HeAl₈ in Fm-3m, #225 by r2SCAN => E_form 0.41 eV per atom
ordered BSe₀.₅S₀.₅ in R3m, #160 by rev-vdW-DF2 => E_form -0.27 eV per atom
CaNi₂ in P6₃/mmc, #194 by r2SCAN => E_form -0.10 eV per atom
Li2PdGa in F-43m by r2SCAN+rVV10 => E_form -0.52 eV per atom
TiTaS4 in C2/m by r2SCAN+rVV10 => E_form -1.37 eV per atom
Lu₃InTe₅ in P2₁/m, #11 by r2SCAN+rVV10 => E_form -1.30 eV per atom
TbThAl4 in P6/mmm by r2SCAN => E_form -0.51 eV per atom
tungsten monoboride in I4₁/amd, #141 by r2SCAN => E_form 0.83 eV per atom; vs observed: WB (tetragonal, I41/amd): formation enthalpy = -0.343 eV/atom (298 K)
GaTi₄VO₁₂ in P1, #1 by r2SCAN+rVV10 => E_form -3.02 eV per atom
ordered Na₀.₅Li₀.₅ScO₂ in R-3m, #166 by r2SCAN => E_form -3.17 eV per atom
K₇CuSc₈Cl₁₆F₁₆ in Fmm2, #42 by r2SCAN => E_form -3.12 eV per atom
Th₂Ni₃ in Cmcm, #63 by PBE => E_form -0.45 eV per atom
CdInIO₆ in P321, #150 by HSE06+D3 => E_form -0.90 eV per atom
Ba₄Ge₄H in Pmc2₁, #26 by r2SCAN+rVV10 => E_form -0.71 eV per atom
Mg₄PCl₅ in C2/m, #12 by r2SCAN+rVV10 => E_form -1.83 eV per atom
RaNiSi in C2/m, #12 by r2SCAN => E_form -0.42 eV per atom
YBi(PO4)2 in I-4m2 by r2SCAN => E_form -2.67 eV per atom
MgNiSi in Pnma, #62 by r2SCAN => E_form -0.43 eV per atom
Pt₃Al in Fm-3m, #225 by r2SCAN => E_form -0.49 eV per atom; vs observed: Pt3Al (P4/mbm): formation enthalpy = -280 kJ/mol (quoted from the de Boer 1988 and Pretorius 1991 compilations)
Cu₂As₄S₃Cl₂ in P2₁/m, #11 by r2SCAN+rVV10 => E_form -0.36 eV per atom
Li3AgTe2 in Pn-3m by r2SCAN => E_form -0.91 eV per atom
BaTiSi₃O₉ in P-6c2, #188 by r2SCAN => E_form -3.20 eV per atom
KVO₃·H₂O in Pnma, #62 by r2SCAN => E_form -1.97 eV per atom
sinhalite (MgAlBO₄) by r2SCAN => E_form -2.98 eV per atom
cubic calcium fluoride by r2SCAN => E_form -4.25 eV per atom; vs observed: formation enthalpy = -1228 kJ/mol (fluorite, 298.15 K)
PbZrSi₂O₈ in I-4m2, #119 by r2SCAN+rVV10 => E_form -2.71 eV per atom
Tl2Pb5Bi2Te10 in R-3m by r2SCAN => E_form -0.37 eV per atom
Yb₃S₂F₄ in I4/mmm, #139 by r2SCAN => E_form -3.46 eV per atom
Ba2Pd2In in C2/c by r2SCAN => E_form -0.66 eV per atom
Pb2LaF7 in C2/m, no spin by r2SCAN => E_form -3.29 eV per atom
LaNb3Mo in P4/nmm, no spin by PBE => E_form 0.08 eV per atom
IrPtBe₂ in Fm-3m, #225 by r2SCAN => E_form -0.74 eV per atom